DFT results

Calculations on ZnMg₅O₆ (P4/mmm) (at 3 GPa) with r²SCAN yield a Tr(κ_L)/3 at 300 K of 26.51 W/mK, an in-plane (⊥ c) lattice thermal conductivity at 300 K of 30.64 W/mK, a lattice thermal conductivity parallel to c (300 K) of 18.25 W/mK and an average lattice thermal conductivity of the isotopically pure crystal at 300 K of 28.11 W/mK.

Calculations on Zn₂BeCdS₄ (R3m) with r²SCAN (remark: doubtful) yield a Tr(κ_L)/3 at 300 K of 6.645 W/mK, a lattice thermal conductivity parallel to c (300 K) of 4.451 W/mK and an average lattice thermal conductivity of the isotopically pure crystal at 300 K of 6.939 W/mK.

With r²SCAN, we obtain for zinc-blende GaSb (F-43m) a Tr(κ_L)/3 at 300 K of 38.38 W/mK and an average lattice thermal conductivity of the isotopically pure crystal at 300 K of 39.39 W/mK. As measured, it has a thermal conductivity of 40 W/(m K) (300 K).

Calculations on GaAs with PBEsol yield a Tr(κ_L)/3 at 300 K of 37.78 W/mK and an average lattice thermal conductivity of the isotopically pure crystal at 300 K of 38.56 W/mK. In experiments on it, the thermal conductivity is 0.46 W/(cm K) (high resistivity).

Calculations on ordered Hg₀.₈Cd₀.₂S (I4̄m2) with PBEsol (remark: doubtful) yield a Tr(κ_L)/3 at 300 K of 1.371 W/mK, an in-plane (⊥ c) lattice thermal conductivity at 300 K of 1.461 W/mK and an average lattice thermal conductivity of the isotopically pure crystal at 300 K of 1.377 W/mK.

With PBEsol, we obtain for MgO a Tr(κ_L)/3 at 300 K of 56.27 W/mK and an average lattice thermal conductivity of the isotopically pure crystal at 300 K of 64.31 W/mK. Experiment gives it a thermal conductivity of 37.7 W/(m K) (298 K).

With PET-MAD-S 1.6 (machine-learned potential), we obtain for NaRbS (P4/nmm) (+1% uniaxial strain along [001]) a Tr(κ_L)/3 at 300 K of 1.848 W/mK, an in-plane (⊥ c) lattice thermal conductivity at 300 K of 2.097 W/mK, a lattice thermal conductivity parallel to c (300 K) of 1.351 W/mK and an average lattice thermal conductivity of the isotopically pure crystal at 300 K of 1.853 W/mK.

With PET-MAD-S 1.6+D3(BJ) (machine-learned potential), we obtain for ordered In₀.₂₅Al₀.₇₅P (Amm2) (at 6 GPa) a Tr(κ_L)/3 at 300 K of 33.24 W/mK and an average lattice thermal conductivity of the isotopically pure crystal at 300 K of 33.32 W/mK.

Calculations on WMoSr₂O₈ (I4̄) with r²SCAN yield a Tr(κ_L)/3 at 300 K of 3.042 W/mK, an in-plane (⊥ c) lattice thermal conductivity at 300 K of 3.165 W/mK, a lattice thermal conductivity parallel to c (300 K) of 2.795 W/mK and an average lattice thermal conductivity of the isotopically pure crystal at 300 K of 3.063 W/mK.

Calculations on Sn₂Zn₃CdO₈ (R3̄m) with PBEsol (remark: doubtful: two programs disagree under PBEsol) yield a Tr(κ_L)/3 at 300 K of 5.767 W/mK, an in-plane (⊥ c) lattice thermal conductivity at 300 K of 5.830 W/mK, a lattice thermal conductivity parallel to c (300 K) of 5.640 W/mK and an average lattice thermal conductivity of the isotopically pure crystal at 300 K of 5.824 W/mK.

With PET-MAD-S 1.6 (machine-learned potential), we obtain for ordered Mg₀.₅Zn₀.₅O (R3̄m) a Tr(κ_L)/3 at 300 K of 11.73 W/mK, an in-plane (⊥ c) lattice thermal conductivity at 300 K of 12.37 W/mK, a lattice thermal conductivity parallel to c (300 K) of 10.46 W/mK and an average lattice thermal conductivity of the isotopically pure crystal at 300 K of 12.04 W/mK.

Calculations on LiO (P6̄m2) (at 8 GPa) with PBEsol (remark: doubtful) yield a Tr(κ_L)/3 at 300 K of 11.40 W/mK, a lattice thermal conductivity parallel to c (300 K) of 13.03 W/mK and an average lattice thermal conductivity of the isotopically pure crystal at 300 K of 11.50 W/mK.

Calculations on Al₆PAs₂Sb₃ (P3m1) (-1.5% biaxial strain in the (0001) plane) with PET-OMat-S (machine-learned potential) yield a Tr(κ_L)/3 at 300 K of 16.63 W/mK, an in-plane (⊥ c) lattice thermal conductivity at 300 K of 19.41 W/mK, a lattice thermal conductivity parallel to c (300 K) of 11.08 W/mK and an average lattice thermal conductivity of the isotopically pure crystal at 300 K of 16.80 W/mK.

With r²SCAN, we obtain for ordered Ga₀.₂₅Al₀.₇₅N (P4̄m2) (-1% biaxial strain in the (100) plane) a Tr(κ_L)/3 at 300 K of 135.7 W/mK, an in-plane (⊥ c) lattice thermal conductivity at 300 K of 163.2 W/mK, a lattice thermal conductivity parallel to c (300 K) of 80.53 W/mK and an average lattice thermal conductivity of the isotopically pure crystal at 300 K of 141.2 W/mK.

With r²SCAN, we obtain for CdHgZn6Te8 (P3m1) (remark: doubtful) a Tr(κ_L)/3 at 300 K of 2.628 W/mK, an in-plane (⊥ c) lattice thermal conductivity at 300 K of 3.272 W/mK, a lattice thermal conductivity parallel to c (300 K) of 1.339 W/mK and an average lattice thermal conductivity of the isotopically pure crystal at 300 K of 2.704 W/mK.

Calculations on Al₂MgO₄ spinel (-4.5% uniaxial strain along [111]) with PET-OMat-S (machine-learned potential) yield a Tr(κ_L)/3 at 300 K of 32.63 W/mK, an in-plane (⊥ c) lattice thermal conductivity at 300 K of 31.25 W/mK, a lattice thermal conductivity parallel to c (300 K) of 35.41 W/mK and an average lattice thermal conductivity of the isotopically pure crystal at 300 K of 33.02 W/mK. In the lab, unstrained Al2MgO4 (Fd-3m) shows a thermal conductivity of 15 W/(m K) (ceramic). In the lab, unstrained Al2MgO4 (spinel, Fd-3m) shows a thermal conductivity of 0.15 W/(cm K) (single crystal, 298 K) and a thermal conductivity of 15.1 W/(m K) (ceramic).